formula	symmetry	method	remark	calculated band gap [eV]	lab value
Ga$_3$AsS$_3$	Pmn2$_1$	r2SCAN+rVV10	-	1.56	-
B$_2$OS$_2$	R-3m	HSE06 hybrid DFT	-	4.05	-
CrVO4-type InPO$_4$	Cmcm	r2SCAN meta-GGA	-	3.29	band gap = 4.5 eV (orthorhombic)
Zn2HfSe4	I-4	DD-r2SCANH with spin-orbit coupling	-	2.94	-
MgB$_2$O$_4$	I4$_1$/acd	r2SCAN meta-GGA	-	4.83	-
Cs$_2$Te$_3$	Cmc2$_1$	HSE06 hybrid DFT	-	1.26	-
ZnSnO$_2$	Pca2$_1$	HSE06 hybrid DFT	-	3.24	-
LiPaO3	R3c	r2SCAN meta-GGA	-	3.66	-
W3Si2O13	R-3	r2SCAN meta-GGA	-	2.18	-
K4Te3S3	P1	DD-RSH-CAM with spin-orbit coupling	-	1.73	-
PbSi2O6	P42/mnm	DD-r2SCANH with spin-orbit coupling	-	4.22	-
SiP	Pm	GW (G0W0@r2SCAN)	-	1.95	SiP (Cmc21): band gap = 1.71 eV
Y$_2$Pt$_2$O$_7$	Fd-3m	HSE06 hybrid DFT	-	3.15	-
TlErSe$_2$	R-3m	HSE06 hybrid DFT	4f levels left out	1.64	-
Th$_2$Si	I4/mcm	r2SCAN meta-GGA	-	0.00	-
Rb$_2$CdGeTe$_4$	Fddd	r2SCAN+rVV10	-	1.01	-
K$_6$CaCl$_8$	Fm-3m	DD-RSH-CAM	-	9.34	-
Ga$_{13}$Sb$_8$P$_5$	I-4	HSE06 hybrid DFT	-	1.26	-
Ta2In2CS2	R-3m	vdW-DF3-opt2	-	0.00	-
Be$_4$Si$_{11}$H$_{21}$	P-1	r2SCAN meta-GGA	-	2.68	-
OsGaP	Aea2	HSE06 hybrid DFT	without spin-orbit coupling	0.06	-
TlScSe$_2$	R-3m	HSE06 hybrid DFT	-	1.07	-
Y$_3$ONS$_2$	R3m	HSE06 hybrid DFT	-	2.22	-
NiIr$_2$	Pnma	r2SCAN meta-GGA	-	0.00	-
Hf$_2$TiO$_6$	I4$_1$/a	HSE06 hybrid DFT	-	5.01	-
ZrW$_3$O$_8$	Pm-3m	r2SCAN+U	-	2.37	-
Li$_2$Ca$_3$O$_4$	R-3m	HSE06 hybrid DFT	-	5.71	-
ZnWO$_4$	P-1	r2SCAN+U	-	2.88	-
CsFe2As2	I4/mmm	HSE06 hybrid DFT	-	0.90	band gap = 0 eV (122-type iron pnictide, metallic, no gap)
Cs$_2$BiSb	P2$_1$2$_1$2$_1$	G0W0 with spin-orbit coupling	-	1.12	-
Y$_4$GeSi$_3$O$_{14}$	Pm	DD-r2SCANH with spin-orbit coupling	-	8.28	-
tetragonal chalcocite (Cu$_2$S)	-	r2SCAN meta-GGA	-	0.89	Cu2S (chalcocite, P21/c): band gap = 1.2 eV (direct)